Simulation summary

h-boron nitride [P6_3/mmc, hexagonal]; GW (G0W0@PBE); calculated band-gap energy 5.16 eV; vs experiment: band gap = 6.1 eV (h-BN)
Ga2InYO6 [R32, rhombohedral]; HSE06@PBE; calculated band-gap energy 3.54 eV
2H-germanium, under an applied pressure of 1.5 GPa; PBE; calculated band-gap energy 0.00 eV
MoPbO3 [Pm-3m, cubic], keeping the PbBiO3 lattice; PBE; calculated band-gap energy 0.00 eV
t-zirconia, +1.5% uniaxial deformation along [001]; GW (G0W0@PBE); calculated band-gap energy 5.62 eV; vs experiment: unstrained ZrO2 (tetragonal, P42/nmc): band gap = 5.78 eV (direct)
copper, +0.8% uniaxial deformation along [110]; LDA; calculated band-gap energy 0.00 eV; vs experiment: unstrained Cu (Fm-3m): band gap = 0 eV (a metal, no gap)
tungsten trioxide [Ama2, orthorhombic], keeping the CrO3 lattice; r2SCANh; calculated band-gap energy 3.93 eV; vs experiment: unstrained WO3 (monoclinic): band gap = 2.6 eV (approximate value)
LiNbO3-type lithium tantalate, +1% biaxial strain parallel to (0001); PBE0@PBE; calculated band-gap energy 6.23 eV; vs experiment: unstrained LiTaO3 (R3c): band gap = 4.8 eV (powder, UV-vis diffuse reflectance)